Formation energy, by material and method

### AlH3 (R-3c)
| source | value | notes |
|---|---|---|
| r2SCAN meta-GGA | -0.068 eV/atom | calculated |
| DFT (PBEsol) | -0.033 eV/atom | calculated |
| vdW-DF3-opt2 | -0.076 eV/atom | calculated |
| DFT (PBE) | -0.004 eV/atom | calculated |
| PBE0 | -0.047 eV/atom | calculated |
| DFT-LDA | -0.182 eV/atom | calculated |
| HSE06 hybrid DFT | -0.04 eV/atom | calculated |
| optB86b-vdW | -0.063 eV/atom | calculated |
| expt. | -11.4 kJ/mol, or -0.0295 eV/atom | formation enthalpy |
| expt. | -11 kJ/mol, or -0.0285 eV/atom | formation enthalpy, 298 K, polymeric solid |
| expt. | -12 kJ/mol, or -0.031 eV/atom | formation enthalpy, 298 K, calorimetry |
| expt. | -2.7 kcal/mol, or -0.0293 eV/atom | formation enthalpy, 298 K |

### Na2S·5H2O (Cmcm)
| source | value | notes |
|---|---|---|
| r²SCAN+rVV10 | -1.134 eV/atom | calculated |
| r2SCAN meta-GGA | -1.109 eV/atom | calculated |
| expt. | -452.7 kcal/mol for Na2S(H2O)5, or -1.091 eV/atom | formation enthalpy, 298 K |
| expt. | -453.8 kcal/mol for Na2S(H2O)5, or -1.093 eV/atom | formation enthalpy |

### MgTe6O13 (R-3)
| source | value | notes |
|---|---|---|
| r2SCAN meta-GGA | -1.278 eV/atom | calculated |
| expt. | -2526 kJ/mol, or -1.309 eV per atom | formation enthalpy, at 298 K, by acid-solution calorimetry |

### MgBr2 (P-3m1)
| source | value | notes |
|---|---|---|
| DFT (PBEsol) | -1.508 eV/atom | calculated |
| r²SCAN+U | -1.716 eV/atom | calculated |
| r2SCAN meta-GGA | -1.719 eV/atom | calculated |
| RPA, on the r²SCAN+rVV10 structure | -1.79 eV/atom | calculated |
| HSE06 hybrid DFT | -1.662 eV/atom | calculated |
| DFT (PBE) | -1.509 eV/atom | calculated |
| r²SCAN+rVV10 | -1.71 eV/atom | calculated |
| DFT-LDA | -1.52 eV/atom | calculated |
| expt. | -524.26 kJ/mol, or -1.8112 eV/atom | formation enthalpy, hexagonal, 298.15 K |
| expt. | -524.2 kJ/mol, or -1.811 eV/atom | formation enthalpy, powder, 298 K, solution calorimetry |
| expt. | -524 kJ/mol, or -1.81 eV/atom | formation enthalpy, 298 K |

### normal spinel CuGa2O4
| source | value | notes |
|---|---|---|
| DFT (PBEsol) | -1.517 eV/atom | calculated |
| DFT (PBE) | -1.389 eV/atom | calculated |
| SOGGA | -1.482 eV/atom | calculated |
| MACE-MPA-0 (machine-learned potential) | -1.576 eV/atom | calculated |
| expt. | -1228 kJ/mol, or -1.8182 eV/atom | formation enthalpy, 298 K |

### Ti2Ni (Fd-3m)
| source | value | notes |
|---|---|---|
| SevenNet-0 (machine-learned potential) | -0.329 eV/atom | calculated |
| DFT-LDA | -0.287 eV/atom | calculated |
| HSE06 hybrid DFT | -0.288 eV/atom | calculated |
| r2SCAN meta-GGA | -0.28 eV/atom | calculated |
| optPBE-vdW | -0.284 eV/atom | calculated |
| DFT (PBEsol) | -0.295 eV/atom | calculated |
| SevenNet-l3i5 (machine-learned potential) | -0.322 eV/atom | calculated |
| SOGGA11 | -0.282 eV/atom | calculated |
| expt. | -83.68 kJ/mol, or -0.2891 eV/atom | formation enthalpy, 298 K |
| expt. | -20 kcal/mol, or -0.289 eV/atom | formation enthalpy, 298 K |
| expt. | -75.9 kJ/mol, or -0.2622 eV/atom | formation enthalpy, solution calorimetry in liquid Al |

### Na2SiO3 (Cmc21)
| source | value | notes |
|---|---|---|
| r²SCAN0 | -2.591 eV/atom | calculated |
| HSE06 hybrid DFT | -2.431 eV/atom | calculated |
| PBE0 | -2.44 eV/atom | calculated |
| HSE06+D3 | -2.524 eV/atom | calculated |
| PET-MAD (a learned potential that was trained on r²SCAN), at its own relaxed structure and not DFT's | -2.562 eV/atom | calculated |
| DFT (PBE) | -2.34 eV/atom | calculated |
| SOGGA | -2.359 eV/atom | calculated |
| DFT-LDA | -2.65 eV/atom | calculated |
| expt. | -1561.5 kJ/mol, or -2.6973 eV/atom | formation enthalpy, orthorhombic, 298 K |

### wolframite-type MnWO4
| source | value | notes |
|---|---|---|
| rVV10 | -2.15 eV/atom | calculated |
| PBE0 | -2.175 eV/atom | calculated |
| rev-vdW-DF2 | -2.11 eV/atom | calculated |
| DFT (PBEsol) | -1.982 eV/atom | calculated |
| DFT-LDA | -2.174 eV/atom | calculated |
| r2SCAN meta-GGA | -2.302 eV/atom | calculated |
| vdW-DF-cx | -2.052 eV/atom | calculated |
| HSE06 hybrid DFT | -2.163 eV/atom | calculated |
| expt. | -1305 kJ/mol, or -2.254 eV/atom | formation enthalpy, monoclinic, 298 K |
| expt. | -1305.8 kJ/mol, or -2.2556 eV/atom | formation enthalpy, monoclinic, 298 K |
| expt. | -1306 kJ/mol, or -2.2557 eV/atom | formation enthalpy, 298 K |
| expt. | -1305 kJ/mol, or -2.255 eV/atom | formation enthalpy, powder, 298.15 K |

### PuGa2 (P6/mmm)
| source | value | notes |
|---|---|---|
| PET-OMat-S (machine-learned potential) | -0.452 eV/atom | calculated |
| MACE-MPA-0 (machine-learned potential) | -0.478 eV/atom | calculated |
| DFT (PBEsol) | -0.512 eV/atom | calculated |
| SevenNet-l3i5 (machine-learned potential) | -0.501 eV/atom | calculated |
| r2SCAN meta-GGA | -0.585 eV/atom | calculated |
| rMS-RPBEl | -0.529 eV/atom | calculated |
| expt. | -189.9 kJ/mol, or -0.6562 eV/atom | formation enthalpy, solution calorimetry |

### ilmenite-type MgTiO3
| source | value | notes |
|---|---|---|
| HSE06 hybrid DFT | -3.095 eV/atom | calculated |
| HSE06+D3 | -3.15 eV/atom | calculated |
| MS2 | -3.091 eV/atom | calculated |
| DFT (PBE) | -2.953 eV/atom | calculated |
| DFT-LDA | -3.311 eV/atom | calculated |
| PBE0 | -3.113 eV/atom | calculated |
| r2SCAN meta-GGA | -3.244 eV/atom | calculated |
| B3LYP | -3.283 eV/atom | calculated |
| expt. | -1572 kJ/mol, or -3.258 eV/atom | formation enthalpy, powder, 298 K, quoted from thermochemical tables |
| expt. | -1572.6 kJ/mol, or -3.2597 eV/atom | formation enthalpy, 298.15 K, solution calorimetry |
| expt. | -1573 kJ/mol, or -3.2601 eV/atom | formation enthalpy, geikielite, rhombohedral, 298 K |

### cubic ZrC
| source | value | notes |
|---|---|---|
| r2SCAN meta-GGA | -1.003 eV/atom | calculated |
| HSE06 hybrid DFT | -0.98 eV/atom | calculated |
| DFT (PBE) | -0.929 eV/atom | calculated |
| MS-B86bl | -0.934 eV/atom | calculated |
| DFT (PBEsol) | -0.936 eV/atom | calculated |
| DFT-LDA | -0.937 eV/atom | calculated |
| PBE0 | -0.982 eV/atom | calculated |
| optB86b-vdW | -0.993 eV/atom | calculated |
| expt. | -47.8 kcal/mol, or -1.04 eV/atom | formation enthalpy |
| expt. | -184.6 kJ/mol, or -0.9566 eV/atom | formation enthalpy, fcc, 298 K |

### Th3N4 (R-3m)
| source | value | notes |
|---|---|---|
| MS2 | -1.606 eV/atom | calculated |
| BEEF-vdW | -1.587 eV/atom | calculated |
| PET-OMATPES (a learned potential that was trained on r²SCAN), at its own relaxed structure and not DFT's | -1.852 eV/atom | calculated |
| DFT (PBE) | -1.582 eV/atom | calculated |
| PBE0 | -1.738 eV/atom | calculated |
| DFT (PBEsol) | -1.69 eV/atom | calculated |
| HSE06 hybrid DFT | -1.698 eV/atom | calculated |
| r2SCAN meta-GGA | -1.84 eV/atom | calculated |
| expt. | -1290 kJ/mol, or -1.91 eV/atom | formation enthalpy, 298 K, direct measurement of the heat of formation |
| expt. | -309.5 kcal/mol, or -1.917 eV/atom | formation enthalpy, 298 K |
| expt. | -1315 kJ/mol, or -1.947 eV/atom | formation enthalpy, 298 K |
| expt. | -310 kcal/mol, or -1.92 eV/atom | formation enthalpy, 298 K |

### B1 ThC
| source | value | notes |
|---|---|---|
| DFT (PBE) | -0.276 eV/atom | calculated |
| PBE0 | -0.403 eV/atom | calculated |
| LAK | -0.374 eV/atom | calculated |
| DFT-LDA | -0.237 eV/atom | calculated |
| BLYP | -0.362 eV/atom | calculated |
| DFT (PBEsol) | -0.263 eV/atom | calculated |
| HSE06 hybrid DFT | -0.369 eV/atom | calculated |
| r²SCAN-L | -0.447 eV/atom | calculated |
| expt. | -29.6 kcal/mol, or -0.642 eV/atom | formation enthalpy, 298.15 K, combustion calorimetry |
| expt. | -123.8 kJ/mol, or -0.6416 eV/atom | formation enthalpy, face-centred cubic, 298 K |

### Magnéli phase V5O9 (P-1)
| source | value | notes |
|---|---|---|
| HSE06+D3 | -2.602 eV/atom | calculated |
| BEEF-vdW | -2.352 eV/atom | calculated |
| PBE0 | -2.69 eV/atom | calculated |
| r2SCAN meta-GGA | -2.67 eV/atom | calculated |
| HSE06 hybrid DFT | -2.654 eV/atom | calculated |
| DFT (PBEsol) | -2.429 eV/atom | calculated |
| DFT (PBE) | -2.347 eV/atom | calculated |
| DFT-LDA | -2.685 eV/atom | calculated |
| expt. | -3393 kJ/mol, or -2.512 eV/atom | formation enthalpy, powder, 298.15 K, combustion calorimetry |
| expt. | -3380.4 kJ/mol, or -2.5025 eV/atom | formation enthalpy, 298 K |

### UO2Cl2 (Pnma)
| source | value | notes |
|---|---|---|
| r²SCAN+U | -2.53 eV/atom | calculated |
| DFT (PBE) | -2.405 eV/atom | calculated |
| r²SCAN+rVV10 | -2.645 eV/atom | calculated |
| r2SCAN meta-GGA | -2.625 eV/atom | calculated |
| expt. | -1243.9 kJ/mol, or -2.5784 eV/atom | formation enthalpy, 298.15 K |
| expt. | -291.37 kcal/mol, or -2.527 eV/atom | formation enthalpy, 298 K |
| expt. | -1252 kJ/mol, or -2.595 eV/atom | formation enthalpy, orthorhombic, 298 K |
| expt. | -1243.2 kJ/mol, or -2.577 eV/atom | formation enthalpy, powder, 298.15 K, solution calorimetry |

### antifluorite Na2O
| source | value | notes |
|---|---|---|
| DFT (PBEsol) | -1.217 eV/atom | calculated |
| DFT (PBE) | -1.198 eV/atom | calculated |
| PET-MAD (a learned potential that was trained on r²SCAN), at its own relaxed structure and not DFT's | -1.362 eV/atom | calculated |
| r2SCAN meta-GGA | -1.356 eV/atom | calculated |
| r²SCAN+D3 | -1.423 eV/atom | calculated |
| MACE-MPA-0 (machine-learned potential) | -1.305 eV/atom | calculated |
| DFT-LDA | -1.412 eV/atom | calculated |
| MACE-MPA-0 (a learned potential that was trained on PBE), at its own relaxed structure and not DFT's | -1.186 eV/atom | calculated |
| expt. | -99.4 kcal/mol, or -1.44 eV/atom | formation enthalpy, anti-fluorite, 298 K |
| expt. | -414.22 kJ/mol, or -1.431 eV/atom | formation enthalpy, 298.15 K |
| expt. | -99.45 kcal/mol, or -1.438 eV/atom | formation enthalpy, 291 K |
| expt. | -100.9 kcal/mol, or -1.458 eV/atom | formation enthalpy |